DFT results

Crystal, Symmetry, Case, Functional, Remark, Result, measured
Na5BrI4, I4/mmm, -, PET-MAD-S 1.6 (machine-learned potential), -, ΔH_f -1.66 eV/atom, -
tetragonal Au₂AgZn, "P4/mmm, tetragonal", under an applied pressure of 12 GPa, r2SCAN+SOC, -, density of states within about 0.2 eV of the Fermi energy 0.255 states/eV per atom; average band velocity magnitude at E_F 10.75 10⁵ m/s, -
trigonal PdAu₂InSb, "P3m1, trigonal", fixed PdNi₂InSb cell, MACE-MPA-0 (machine-learned potential), -, softest optical mode frequency at q = 0 (negative if unstable) 96.99 1/cm, -
KNaCs2Se2, P4mm, -, DFT (PBEsol), -, ΔH_f -0.88 eV/atom, -
monoclinic ordered In₀.₂₅Ga₀.₂₅Al₀.₅P, "Cm, monoclinic", -, r2SCAN meta-GGA, -, ΔH_f -0.58 eV/atom, -
monoclinic Zr₂NiPb, "P2₁/m, monoclinic", -, r2SCAN+rVV10, -, density of states within about 0.2 eV of the Fermi energy 0.879 states/eV per atom, -
orthorhombic PtPd₃, "Pmm2, orthorhombic", -, HSE06 hybrid DFT, doubtful, density of states within about 0.2 eV of the Fermi energy 0.921 states/eV per atom; average band velocity magnitude at E_F 4.763 10⁵ m/s, -
triclinic Ba₄Ra₂As₃I₃, "P1̄, triclinic", -, HSE06 hybrid DFT, -, highest zone-center phonon frequency of the computed cell 134.3 1/cm; mixing energy relative to Ra₂AsI and Ba₂AsI in the R3̄m structure 2.487 meV atom⁻¹, -
tetragonal Ti₃NiRh₂, "P4/mmm, tetragonal", -, HSE06 hybrid DFT, -, ΔH_f -0.70 eV/atom, -
RbHBrI, Pm, -, HSE06 hybrid DFT, -, calculated band-gap energy 4.69 eV, -
cubic hydrogen (H), "Pa3̄, cubic", -, HSE06+D3, doubtful: two programs disagree under rVV10, unit cell dimension a 4.395 angstrom, -
chalcopyrite copper gallium diselenide, "I4̄2d, tetragonal", -, LC-ωPBE+SOC, -, calculated E_g^dir 5.725 eV, band gap 1.7 eV (chalcopyrite)
tetragonal ordered Hf₀.₅Ti₁.₅Ge, "I4mm, tetragonal", -, DFT (PBEsol), -, softest optical mode frequency at q = 0 (negative if unstable) 104.5 1/cm, -
PbSi4C, Imm2, "-3.6% uniaxial strain along [010], other dimensions held", DFT-LDA, -, density of states within about 0.2 eV of the Fermi energy 0.275 states/eV per atom; σ_uniaxial (tensile > 0) -6.608 GPa, -
tetragonal aluminum monoxycarbide (Al₂CO), "I4̄2d, tetragonal", "ε_[100] = -2%, uniaxial", mBJ, -, calculated E_g^dir 3.262 eV, -
tetragonal Sc₂PN, "P4/mmm, tetragonal", -, r2SCAN+D3(BJ)-ATM, doubtful: the cell and its end members may not have kept one structure, mixing energy relative to ScN and ScP in the Fm3̄m structure 435.0 meV atom⁻¹, -
rhombohedral TaIrNiAl, "R3m, rhombohedral", -, DFT (PBEsol), -, calculated band-gap energy 0.00 eV, -
hexagonal Sc₄InSnC₂, "P6̄m2, hexagonal", -, HSE12s, -, calculated band-gap energy 0.00 eV, -
tetragonal CaMg₂H₆, "P4/mmm, tetragonal", under biaxial strain of +0.8% in the (110) plane, HSE06 hybrid DFT, -, calculated band-gap energy 3.46 eV, -
monoclinic ZrWTi₂Si₄, "Pm, monoclinic", -, optPBE-vdW, -, V/N 15.6 Å³/atom, -
monoclinic Lu₄PAsBiSb, "P2/m, monoclinic", fixed Sc₄PAsBiSb cell, HSE06 hybrid DFT, -, calculated band-gap energy 0.00 eV, -
hexagonal titanium nitride (TiN), "P6₃/mmc, hexagonal", starting from the NiAs-type structure, SCAN, -, V/N 9.8 Å³/atom, TiN (Fm-3m): volume 9.49 Å³/atom (diffraction)
zircon-type LuPO4, I41/amd, -3% uniaxial strain along [001], DFT (PBEsol), -, V/N 11.3 Å³/atom, "unstrained LuPO4 (I41/amd): volume 11.44 Å³/atom (298 K, diffraction)"
monoclinic SrZnSO₅, "C2/c, monoclinic", -, DFT (PBEsol), without LO-TO splitting, highest phonon wavenumber at q = 0 (without LO–TO splitting) 784 1/cm, -
LaCoAl4Ge2, R-3m, -, r2SCAN meta-GGA, -, density of states within about 0.2 eV of the Fermi energy 0.361 states/eV per atom, -
rhombohedral CaNi₂Ga, "R3̄m, rhombohedral", -, WC, -, density of states within about 0.2 eV of the Fermi energy 0.632 states/eV per atom; average band velocity magnitude at E_F 4.439 10⁵ m/s, -
monoclinic Ir₂CoNi, "C2/m, monoclinic", "ε_[100] = -0.75%, uniaxial", BLYP, -, net magnetization 0.60 μ_B/atom, -
rhombohedral CsLaTe₂, "R3m, rhombohedral", -, DFT (PBEsol), -, calculated band-gap energy 1.64 eV, -
orthorhombic W₃S₈O, "Cmmm, orthorhombic", -, r2SCAN meta-GGA, doubtful: the cell and its end members may not have kept one structure, mixing energy relative to WO₃ and WS₃ in the P6/mmm structure 188.4 meV atom⁻¹, -
rhombohedral Cd₄Hg₃S₆Se, "R3m, rhombohedral", under an applied pressure of 2 GPa, DFT (PBEsol), -, calculated band-gap energy 0.00 eV, -
orthorhombic Al₆AsSb₅, "Pmm2, orthorhombic", -, r2SCAN meta-GGA, -, calculated E_g^dir 1.211 eV, -
trigonal Au₂CrO₂, "P3̄m1, trigonal", under biaxial strain of -0.5% in the (0001) plane, HSE06 hybrid DFT, -, calculated band-gap energy 0.00 eV, -